Calculated properties

Calculations on Fe2Co2PtNi (P-3m1) with HISS yield an electronic DOS in a window of about ±0.2 eV centered on the Fermi energy of 0.214 states/eV per atom, a degree of spin polarisation around E_F of -5.06 % and a maximum site-projected spin moment of 3.424 Bohr magnetons.

Calculations on Bi substituting for Ag in chalcopyrite AgGaS2 (I-42d) (12.5% Bi) with revPBE0 yield a theoretical width of the largest electronic gap close to E_F of 1.317 eV and a theoretical energy separation between the highest filled and lowest empty states of 1.252 eV. Measurements on undoped AgGaS2 (I-42d) find a band gap of 2.73 eV.

With DFT-HSE06, we obtain for the (110) surface of Mg4Rh5Ge (P4/mmm) (6.5 Å film) a vacuum work function of 4.34 eV.

With DFT-HSE06, we obtain for a (100)-oriented surface of Co1 Ni1 Zr4 (No. 97) (9.5 Å film) (remark: doubtful: it includes the strain energy of another functional's geometry) a surface energy of 1.81 J/m2.

Calculations on a neutral Fe vacancy defect (Vac_{Fe}) in Al5 Fe1 (No. 140) (24-atom cell) with DFT-r2SCAN yield an electronic DOS in a window of about ±0.4 eV centered on the Fermi energy of 0.460 states/eV per atom.

With PET-OMat-S (machine-learned potential), we obtain for a (11-20)-oriented surface of Cu1 Ga4 Ni2 Y1 (No. 166) (6.1 Å film) a surface energy of 1.09 J/m2.

Calculations on Sb on the Si site (Sb_{Si}) (site 5 of 10) in C1 Si5 (No. 8) (10% Sb) with DFT-HSE06 yield an electronic DOS in a window of about ±0.4 eV centered on the Fermi energy of 0.153 states/eV per atom.

With vdW-DF-C09, we obtain for La1 Mg2 Zn3 (No. 191) an electronic DOS in a window of about ±0.4 eV centered on the Fermi energy of 0.451 states/eV per atom.